Calculated properties

Q: What does GFN1-xTB (tight binding) give for ordered GaP0.75As0.25 (space group P3m1, trigonal) (+1% biaxial strain parallel to (11-20), zero out-of-plane strain)?
A: The energy relative to the unstrained structure is 2.227 meV atom⁻¹ and the mean in-plane normal stress in the tension-positive convention is 1.530 GPa.

In the lab, SO2 (Aea2) at ambient pressure shows a volume of 18.45 Å³/atom (143 K, diffraction).
Q: What does rVV10 give for SO2 (sulfur dioxide) (space group Aea2, orthorhombic) (under 3 GPa)?
A: The mean atomic volume is 14.8 Å^3/atom.

Task: estimate the DFT (PBEsol) result for Ti2TaMoNb2C6 (space group C2, monoclinic) (under biaxial strain of -0.5% in the (001) plane) (remark: without LO-TO splitting).
Answer: highest-frequency Γ mode without LO–TO splitting 721 1/cm

Q: What does HSE06 hybrid DFT give for FeCoB (space group Ima2, orthorhombic) (remark: doubtful)?
A: The mean atomic volume is 9.3 Å^3/atom.